Pb2ZrTiO6 (space group P4/mmm) | revPBE | directional harmonic mean hole mass ⟨1/m_h*⟩⁻¹ 0.453 m₀
SnSi7C8 (space group P3m1) | GGA-PBE | directional harmonic mean hole mass ⟨1/m_h*⟩⁻¹ 0.625 m₀
Cu2GaAlO4 (space group P-3m1) | DFT-LDA (remark: doubtful) | directional harmonic mean hole mass ⟨1/m_h*⟩⁻¹ 4.174 m₀
HfSSe, nanosheet | GGA-PBE | directional harmonic mean hole mass ⟨1/m_h*⟩⁻¹ 0.211 m₀
BiCuSeO (space group P4/nmm) | r²SCAN | directional harmonic mean hole mass ⟨1/m_h*⟩⁻¹ 0.609 m₀ [experimental value: hole mass 0.6 m_e (powder)]
MoO3 (space group Ama2), using the CrO3 cell parameters | GGA-PBE | directional harmonic mean hole mass ⟨1/m_h*⟩⁻¹ 2.043 m₀
SnGeS2 (space group Cmc2_1) | r²SCAN (remark: doubtful) | directional harmonic mean hole mass ⟨1/m_h*⟩⁻¹ 0.363 m₀
ScBN2 (space group P3m1) | r²SCAN | directional harmonic mean hole mass ⟨1/m_h*⟩⁻¹ 1.191 m₀
FeGa3 (space group P4_2/mnm), +1.5% isotropic strain within the (001) plane | GGA-PBE | directional harmonic mean hole mass ⟨1/m_h*⟩⁻¹ 1.200 m₀ | E_strain 3.622 meV atom⁻¹ | mean in-plane normal stress in the tension-positive convention 2.544 GPa
MnZrO3 (space group R-3) | GGA-PBEsol (remark: doubtful) | directional harmonic mean hole mass ⟨1/m_h*⟩⁻¹ 3.562 m₀
Sr2TiSnO6 (space group I4/m), uniaxially strained by -0.75% along [001] | GGA-PBEsol (remark: doubtful) | directional harmonic mean hole mass ⟨1/m_h*⟩⁻¹ 1.711 m₀
pyrite-type HAlO2, uniaxially strained by +2.4% along [001] | GGA-PBEsol | directional harmonic mean hole mass ⟨1/m_h*⟩⁻¹ 1.063 m₀ | E_strain 4.555 meV atom⁻¹ | uniaxial stress (+ tensile, − compressive) 8.840 GPa
TiO2 (space group P4_2/mnm), using the GeO2 cell parameters | GGA-PBEsol | directional harmonic mean hole mass ⟨1/m_h*⟩⁻¹ 2.012 m₀ [experimental value: unstrained TiO2 (anatase, I41/amd): hole mass 0.8 m_e (298 K)]
CuAu-ordered GaAlAs2 (space group P-4m2) | DFT-LDA | directional harmonic mean hole mass ⟨1/m_h*⟩⁻¹ 0.109 m₀
ScGaN2 (space group R-3m), -1.5% uniaxial strain along [11-20] | GGA-PBEsol | directional harmonic mean hole mass ⟨1/m_h*⟩⁻¹ 0.649 m₀ | E_strain 2.314 meV atom⁻¹ | uniaxial stress (+ tensile, − compressive) -4.817 GPa
YSc3AlN5 (space group R3m) | r²SCAN | directional harmonic mean hole mass ⟨1/m_h*⟩⁻¹ 0.407 m₀